Crystal & Space group & Case & experiment & Method & Result \\
\hline
AuSn$_2$Sb & R$\bar{3}$m & (0001) biaxial strain, ε = +3% & - & AM05 & lowest optical phonon at the zone centre (negative if imaginary) 61.85 cm⁻¹ \\
NaH & P63/mmc & - & - & RS-DDH & computed band gap 4.73 eV \\
Cu2STe & P-4m2 & - & - & DFT-PBEsol & formation energy -0.14 eV/atom \\
Ti2Pd & Fmmm & - & Ti2Pd (I4/mmm): volume 16.00 Å³/atom (diffraction) & TM & volume 15.8 Å³/atom \\